DFT results

Crystal; Symmetry; Case; measured; Method; Remark; Result
ordered Mg₀.₅Hg₀.₅Se₀.₅Te₀.₅(11-20) slab; R3m; 6.7 Å thick film; -; HSE06@PBE; -; valence band maximum below the vacuum level 5.8 eV
β-gallium sesquiselenide; Cc; -; volume 24.56 Å³/atom (diffraction); PBE+D3(BJ); -; V/N 25 A^3/atom
ordered Hf₀.₂Ti₀.₈N; R-3m; substitutional Ta on the Hf site, site fraction 1/4; -; r²SCAN; doubtful; energy of substitution 1.5 eV
Mn3NiTe4; P2/m; -; -; SevenNet-0 (machine-learned potential); -; bulk modulus 52 GPa
ordered BiSbSe₀.₅Te₂.₅; -; substitutional Sn on the Sb site in a sheet, site fraction 1/4; -; HSE; doubtful; "calculated maximum bandgap in the neighbourhood of the Fermi energy 0.652 eV; net spin magnetic moment per cell 0.000 Bohr magnetons; maximum spin magnetic moment on a single atom 0.000 Bohr magnetons"
MnSb₂F₁₂; P-1; ultrathin sheet, layer count 2; -; r²SCAN+rVV10; -; valence band maximum below the vacuum level 8.4 eV
BiSbS3; P21/m; sheet, 1 layer; -; DFT-LDA; -; calculated direct band gap 1.218 eV
Ga2AlAs3; P3m1; -; -; HSE; -; calculated direct band gap 1.615 eV